Simulation summary

Formula, Space group, Case, Theory, Remark, ΔHf [eV/atom], experimental value
Al₂Yb, No. 227, -, B3LYP, -, -0.41, -
orpiment (As₂S₃), No. 14, -, r2SCAN meta-GGA, -, -0.17, "formation enthalpy -83 kJ/mol, or -0.172 eV/atom (orpiment, single crystal, 298 K)"
HoN, No. 225, -, r2SCAN+D4, -, -2.11, "formation enthalpy -356 kJ/mol, or -1.84 eV/atom (rock salt)"
columbite-type Nb₂MgO₆, -, -, BLYP, -, -2.90, "formation enthalpy -2576 kJ/mol (powder, DSC heat of reaction of MgO with Nb2O5)"
hexagonal Pd₂Ge, -, -, BLYP, -, -0.40, -
CuBiOSe, No. 129, -, revPBE+D3, -, -0.66, -
Ni₂SiO₄ spinel, -, -, rVV10, -, -1.69, "formation enthalpy -328 kcal/mol (spinel, 298 K)"
tetragonal RhTi, -, -, r2SCAN meta-GGA, -, -0.80, "RhTi (phase not stated): formation enthalpy -143 kJ/mol (calorimetry at 1400 K, high-temperature mixing calorimetry)"
scheelite-type BaMoO4, I41/a, -, MS2, -, -2.60, "formation enthalpy -1550 kJ/mol, or -2.67 eV/atom (scheelite, tetragonal, powder, 298.15 K, solution calorimetry)"
Pd₃Li₂B, No. 212, -, DFT (PBE), -, -0.46, -
monoclinic W₁₈O₄₉, -, -, r2SCAN+D4, -, -2.32, formation enthalpy -13800 kJ/mol (monoclinic)
Ba5Ta4O15, P-3m1, -, r2SCAN meta-GGA, -, -3.32, -
AgTi₂, No. 139, -, revPBE+D3, -, -0.06, "formation enthalpy -6.901 kJ/mol (powder, direct synthesis calorimetry)"
Bi3(TeO6)(BO3), P63, -, r2SCAN meta-GGA, -, -1.55, -
In₂SrAs₂, No. 194, -, rVV10, -, -0.61, -
rhombohedral AlNdO₃, -, -, BLYP, -, -3.35, "formation enthalpy -1794.1 kJ/mol (perovskite, 298 K)"
rhombohedral BiI₃, No. 148, -, HSEsol, -, -0.50, "formation enthalpy -150.6 kJ/mol (trigonal, D0_5 type, 298.15 K)"
cubic CaCsCl₃, -, -, rVV10, -, -2.53, -
half-Heusler CoHfSb, -, -, vdW-DF-cx, -, -0.72, -
orthorhombic KCN, No. 59, -, vdW-DF-cx, -, -0.32, KCN (Fm-3m): formation enthalpy -112.5 kJ/mol (298 K)
matlockite-type BiOI, -, -, BLYP, it relaxed far from the starting structure, -0.91, -
Au₂Lu, No. 139, at the r2SCAN geometry, RPA, -, -0.83, -
TaCl4, C2/m, -, r2SCAN meta-GGA, -, -1.56, "formation enthalpy -705 kJ/mol (monoclinic, 298 K)"
Fe₄O₅, No. 63, -, vdW-DF-cx, -, -1.20, -
KYTe₂O₆, No. 62, -, "HSE06, corrected for spin-orbit coupling", -, -1.90, -
chalcopyrite SnCdP₂, No. 122, -, vdW-DF-cx, -, -0.06, "formation enthalpy -89.8 kJ/mol, or -0.233 eV/atom"
La4FeSb2Se10, Pbcm, -, "r2SCAN+rVV10, corrected for spin-orbit coupling", -, -1.51, -
W₂YbLiO₈, No. 13, -, r2SCAN meta-GGA, -, -2.65, -
H₃PO₄, No. 14, -, B3LYP, -, -1.57, "formation enthalpy -1279 kJ/mol, or -1.657 eV/atom (single crystal, 298.15 K, relative to white phosphorus)"
Cu₂Sc, No. 139, -, r2SCAN+D4, -, -0.23, -
rhombohedral B₄C, -, at the r2SCAN geometry, RPA, -, -0.05, formation enthalpy -71 kJ/mol (298 K)
L10 HgPt, -, -, "r2SCAN+rVV10, corrected for spin-orbit coupling", -, -0.05, -